Calculated properties

We ran DFT-r2SCAN on orthorhombic CsPt₅SnTe₂ [Cmcm] and found that its energy of formation is -0.28 eV per atom.
We ran r²SCAN+rVV10 on the (010) surface of Cs2MgTe2 [Ibam] and found that its semilocal ionisation energy is 3.66 eV and its semilocal electron affinity is 0.88 eV.
We ran a hybrid's calculation of manganese's light (HSE06 ΔSCF on r²SCAN+U's structure, scaled to measurement) on cubic MgF₂ (magnesium difluoride) [Fd3̄m] and found that its energy of Mn²⁺'s emission is 2.39 eV.
We ran DFT-r2SCAN on trigonal TlBa₂RhNb₂O₉ [P3̄m1] and found that its volume is 13.3 Å³ per atom.
We ran DFT-r2SCAN on orthorhombic Mg₂₅Te₂S₂₃ [Immm] and found that its volume is 18.3 Å³ per atom.
When InSnF5 [C2/c] is calculated with HSEsol, the volume is 17.0 Å³ per atom.
We ran DFT-r2SCAN on tetragonal HfZr₂Ga [P4/mmm] and found that its volume is 20.3 Å³ per atom.
We ran DFT-r2SCAN on hexagonal BaFeNiCuGe₂ [P6̄m2] and found that its shear modulus is 37 GPa and its Young's modulus is 96 GPa.
We ran r²SCAN+U on the rhombohedral CoAl₃O₆ (0001) surface [R3] (spin polarization neglected) (remark: may be polar) and found that its surface energy is 2.21 J/m².
When orthorhombic BaBeNH₃ [Pnma] is calculated with DFT-r2SCAN, the energy of formation is -0.67 eV per atom.
When trigonal KSr₃Cu₃Si₅ [P3m1] is calculated with r²SCAN+rVV10, the shear modulus is 21 GPa and the Young's modulus is 57 GPa.
When tetragonal ZnTe (zinc telluride) [P4₂/mnm] is calculated with DD-RSH-CAM with spin-orbit coupling, the calculated excess of the least direct gap over the band gap by DD-RSH-CAM is 0.02 eV.
When tetragonal Bi₂OS₂ [P4/nmm] is calculated with r²SCAN+D4, the volume is 21.8 Å³ per atom.
We ran DFT-r2SCAN on triclinic Ba₂Ru₇O₁₈ [P1̄] and found that its energy of formation is -1.51 eV per atom.
We ran r²SCAN+D4 on hexagonal MoTe₂ (molybdenum(IV) telluride) [P6̄2c] and found that its density is 7.16 g/cm³ and its energy above competing phases is 17 meV/atom. Experiment gives MoTe2 (hexagonal, P63/mmc) a density of 7.7 g/cm³ (298 K).
We ran DFT-r2SCAN on orthorhombic GdYAl₂O₆ [Pmn2₁] and found that its bulk modulus is 207 GPa.